Ag2GaInO4 in P-6m2 was studied in PBE, where its second-order elastic constant C33 equals 328.0 GPa and its second-order elastic constant C44 equals 13.73 GPa.

When MgN2Si (Pna21) is measured, the Poisson's ratio is 0.246 (powder), the longitudinal speed of sound is 10.33 km/s (polycrystal), the transverse speed of sound is 5.99 km/s (polycrystal) and the Debye temperature is 900 K (polycrystal, from elastic constants). Within PBE+D3(BJ), MgN2Si in P3m1 is found to have a second-order elastic constant C33 of 328.0 GPa, a second-order elastic constant C44 of 59.56 GPa, a polycrystalline Poisson's ratio ν (Hill average) of 0.270, an isotropic aggregate VP of 9.361 km s⁻¹, an isotropic aggregate VS of 5.256 km s⁻¹ and a ΘD (elastic) of 784.1 K.

Ba2O4Ti in I4/mmm (same cell size and shape as Sr2TiO4) was studied in PBEsol, where its second-order elastic constant C33 equals 399.7 GPa and its second-order elastic constant C44 equals 19.39 GPa.

AlGaPSb in P3m1 was studied in LDA, where its second-order elastic constant C33 equals 147.3 GPa and its second-order elastic constant C44 equals 29.47 GPa.